formula & symmetry & system & method & remark & result & measured \\
\hline
willemite-II Si3N4 & I-43d & C substituting for N, 1 in 16 & DFT-r2SCAN & - & computed largest spacing between adjacent energy levels near the Fermi level 2.463 eV; computed highest occupied to lowest unoccupied eigenvalue gap 1.639 eV & undoped Si3N4 (amorphous): band gap 5.0 eV (approximate value) \\
cubic AuAlGa (1 1 0) & F4̄3m & film 6.4 angstroms in thickness & WC & - & density of states within about 0.2 eV of the Fermi energy 0.376 states/eV per atom & - \\
TiAl3-type TaGa₃ (1 0 0) & - & film 7.6 angstroms in thickness & PET-OMat-S (machine-learned potential) & - & surface energy σ 1.42 J/m^2 & - \\
YTaO4 & P21 & - & DFT (LDA) & - & electron effective mass m* 1.35 m_e & - \\
orthorhombic CoNi₄Al₂Si₃ & Amm2 & point defect Ag_Ni (next to 2 Al, 6 Ni and 6 Si), doped with 25% silver & DFT (LDA) & - & density of states within about 0.4 eV of the Fermi energy 0.458 states/eV per atom & - \\
hexagonal Ti₂BSn & P6₃/mmc & neutral point defect V_B, 32 atoms per supercell, pure elements as reference & SCAN & doubtful: it includes the strain energy of another functional's geometry & ΔE_f 2.05 eV & - \\
rhombohedral Cd₂SSe (112̄0) & R3̄m & film 6.0 angstroms in thickness & optB86b-vdW & - & E_vac − E_F 5.23 eV & - \\
AlCu & R-3m & (11-20) surface, 5.6 Å film & PET-MAD-S 1.6 (machine-learned potential) & - & surface energy σ 1.38 J/m^2 & - \\
tetragonal Li₃Ti₈O₁₆ & P4̄m2 & neutral point defect V_O (site 4 of 4), calculated in a cell of 27 atoms & DFT-PBEsol & - & density of states within about 0.4 eV of the Fermi energy 0.370 states/eV per atom & - \\
orthorhombic SnSiO₄ & Cmmm & point defect N_O (4-fold site), doped with 12.5% nitrogen & mBJ & - & net spin magnetisation per cell 1 μB; highest spin magnetic moment among all atomic sites 0.664 μB & - \\
cubic Mg₄Se₃S & Pm3̄m & - & DFT-PBE & - & unit cell dimension a 5.438 Å & - \\
Sn2Ge5Si & P3m1 & In substituting for Sn (next to 1 Ge and 3 Si), 25% In & DFT-r2SCAN & - & unit cell dimension a 4.127 Å; unit-cell edge length c 13.77 Å; mean dopant-site bond length (CN = 4) 2.611 Å; relative change in volume per atom -0.114 % & - \\
trigonal SnO₂ (0001) & P3₂21 & film 6.3 angstroms in thickness & DFT-HSE06 & - & computed energy gap 2.94 eV & bulk SnO2 (P42/mnm): band gap 3.6 eV (300 K, optical) \\
Rh2O3(II)-type In₂O₃ (1 0 0) & - & film 15.9 angstroms in thickness & HSE06@PBE & - & computed E_g (direct) 2.240 eV & bulk In2O3 (cubic bixbyite, Ia-3): band gap 2.7 eV (single crystal, photoemission) \\
monoclinic Bi₃SbS₃Te₃ & Pm & - & GLLB-SC & - & direction-averaged hole mass m_h (harmonic mean) 0.237 m_e & - \\
trigonal Cd₅MgS₅Se (101̄0) & P31m & film 18.6 angstroms in thickness & r²SCAN+D3(BJ)-ATM & - & electron affinity (EA) 4.22 eV & - \\